Simulation summary

LaH2I in P-3m1, +1.8% shear strain between [11-20] and [0001]; HSE06+D3; lowest Γ-point phonon frequency excluding acoustic modes (imaginary reported as negative) 33.43 cm-1
tetragonal Mg$_{2}$ScZrAu$_{2}$Cu$_{2}$ in P$\bar{4}$m2, #115, using the Mg$_{2}$ScZrAu$_{2}$Ag$_{2}$ cell parameters; HSE06; theoretical E$_{gap}$ 0.00 eV
fluorite-type CoSi2 in Fm-3m, -3% uniaxial strain along [111], other dimensions held; PBEsol; basal-plane ρλ 9.218 10⁻¹⁶ Ω m²; c-axis resistivity–mean free path product 8.970 10⁻¹⁶ Ω m²; elastic strain energy 12.65 meV per atom; uniaxial stress (+ tensile, − compressive) -10.87 GPa
cubic AgSnSb in F$\bar{4}$3m, #216, [001] axis strained uniaxially by +0.75%; r²SCAN; D$_{calc}$ 7.313 g/cm³; mean NN distance 2.951 Å; shortest Sb–neighbor distance in the first coordination shell 2.951 Å; first-shell Sb bond distance (max.) 2.951 Å; mean transverse normal strain -0.260 %
Li2TlGaTe4 in I-4, +2% uniaxial strain along [001], other dimensions held; HSE06; theoretical minimum vertical band gap 1.696 eV
orthorhombic LuScTe$_{2}$BrCl in Pmm2, #25, under biaxial strain of -1.5% in the (001) plane; HSE06+D3; first-shell Lu bond distance (max.) 3.004 Å; ε$_{zz}$ (z normal to the (001) plane) 0.622 %
orthorhombic IrPt$_{3}$ in Pmmm, #47; r²SCAN; polycrystalline shear wave velocity 2.084 km s⁻¹; Debye temperature from elastic constants 282.8 K
hafnon (hafnium(IV) silicate); LDA (remark: doubtful: it includes the strain energy of another functional's geometry); enthalpy of formation -3.63 eV atom⁻¹; vs experimental value: formation enthalpy = -2050 kJ/mol, or -3.542 eV/atom (powder, 298 K, drop solution calorimetry)
tetragonal Rh$_{2}$CuGe in P4/mmm, #123; LDA (remark: doubtful: it includes the strain energy of another functional's geometry); enthalpy of formation -0.30 eV atom⁻¹
BeSSeTeZn2 in C2; vdW-DF3-opt1 (remark: doubtful: it includes the strain energy of another functional's geometry); enthalpy of mixing ΔH$_{mix}$ from the Imm2 end members BeZn$_{2}$SSe$_{2}$ and BeZn$_{2}$STe$_{2}$ 8.388 meV per atom
tetragonal Al$_{2}$CTe in I$\bar{4}$2d, #122; PBEsol; directional harmonic mean hole mass ⟨1/m$_{h}$*⟩⁻¹ 0.407 m0; Hill-averaged shear modulus G$_{H}$ 52.94 GPa; Hill-averaged Young's modulus 133.8 GPa; elastic modulus C$_{11}$ 152.1 GPa; elastic modulus C$_{12}$ 55.72 GPa
Al5Bi3Se3 in Pmm2; HLE16; directional harmonic mean hole mass ⟨1/m$_{h}$*⟩⁻¹ 0.124 m0
orthorhombic Ba$_{2}$Cd$_{2}$Au$_{4}$ZnAg in C222, #21; HSE06; polycrystalline shear wave velocity 1.112 km s⁻¹; Debye temperature from elastic constants 127.7 K
tetragonal ZrGe$_{2}$CuN in P4/mmm, #123; HSE06; mean atomic volume 15.7 Å^3/atom
tetragonal Ta$_{2}$HfW$_{5}$ in P$\bar{4}$m2, #115; PBEsol+SOC; theoretical E$_{gap}$ 0.00 eV
tetragonal Nb$_{2}$Al$_{3}$ in P4/m, #83; HSE06; theoretical E$_{gap}$ 0.00 eV
full-Heusler Co$_{2}$FeAl; PBEsol; density of states N(E) averaged over approximately E$_{F}$ ± 0.2 eV 0.280 states/eV per atom; average electron speed at the Fermi level 6.004 10⁵ m/s; spin polarization near the Fermi level 54.74 %; largest single-site spin moment (m$_{max}$) 2.729 Bohr magnetons; vs experimental value: CoFe0.5Al0.5 (Pm-3m): ordered moment = 2.68 μB (film, 10 nm, for Fe, 300 K, XMCD sum rules)
tetragonal ZrIr$_{2}$Ga in P4/mmm, #123; LDA; density of states N(E) averaged over approximately E$_{F}$ ± 0.2 eV 0.340 states/eV per atom
tetragonal In$_{2}$GaAlAs$_{4}$ in P$\bar{4}$m2, #115; PBEsol; Hill-averaged shear modulus G$_{H}$ 32.58 GPa; Hill-averaged Young's modulus 83.35 GPa; elastic modulus C$_{11}$ 113.3 GPa; elastic modulus C$_{12}$ 27.75 GPa; elastic modulus C$_{13}$ 48.52 GPa
tetragonal Sc$_{2}$RuSn in P4/mmm, #123; HSE06; density of states N(E) averaged over approximately E$_{F}$ ± 0.2 eV 0.257 states/eV per atom; average electron speed at the Fermi level 6.572 10⁵ m/s
CaPdAgGa in R3m; HSE06; density of states N(E) averaged over approximately E$_{F}$ ± 0.2 eV 0.412 states/eV per atom; average electron speed at the Fermi level 8.444 10⁵ m/s
tetragonal V$_{3}$Cu$_{2}$ in I4/mmm, #139, at 9 gigapascals; HISS; theoretical E$_{gap}$ 0.00 eV
cubic Cs$_{2}$NaWF$_{6}$ in Fm$\bar{3}$m, #225; r2SCAN-L; density of states N(E) averaged over approximately E$_{F}$ ± 0.2 eV 1.634 states/eV per atom
cubic strontium monoaluminate in Fd$\bar{3}$m, #227; mTASK; m$_{e}$* 0.39 m0
rhombohedral Zr$_{2}$VIn$_{3}$ in R$\bar{3}$m, #166, using the Zr$_{2}$VAl$_{3}$ cell parameters; PBEsol+SOC; density of states N(E) averaged over approximately E$_{F}$ ± 0.2 eV 0.793 states/eV per atom; largest single-site spin moment (m$_{max}$) 0.642 Bohr magnetons; maximum on-site orbital magnetic moment (absolute value) 0.033 Bohr magnetons
cubic cesium hexaiodohafnate in Fm$\bar{3}$m, #225; HSE06; D$_{calc}$ 4.727 g/cm³; mean NN distance 3.153 Å; cell parameter a 11.92 Å; average I-site bond length (first coordination sphere) 2.849 Å; vs experimental value: a = 11.609 Å (crystal structure determination)
tetragonal As$_{3}$S$_{3}$O$_{2}$ in I4/mmm, #139; r2SCAN+D3(BJ); lowest Γ-point phonon frequency excluding acoustic modes (imaginary reported as negative) -287.9 cm-1
NiAs-type baria, under biaxial strain of -3% in the (11$\bar{2}$0) plane; sX-LDA; theoretical minimum vertical band gap 3.482 eV; elastic strain energy 17.17 meV per atom; average in-plane stress (tensile positive) -4.427 GPa; vs experimental value: unstrained BaO (NaCl type, Fm-3m): smallest direct gap = 3.98 eV (single crystal, 2 K, direct gap at X point)
Lu2InGaN4 in Amm2; optB88-vdW; directional harmonic mean hole mass ⟨1/m$_{h}$*⟩⁻¹ 1.169 m0
rhombohedral Lu$_{2}$O$_{2}$HF in R3m, #160; HSE06; theoretical E$_{gap}$ 5.63 eV
orthorhombic calcium disulphide in Cmcm, #63; SevenNet-l3i5 (machine-learned potential); enthalpy of formation -1.30 eV atom⁻¹
In3WTe2 in I4/mmm; MACE-MPA-0 (machine-learned potential) (remark: without LO-TO splitting); highest phonon wavenumber at q = 0 (without LO–TO splitting) 203 cm-1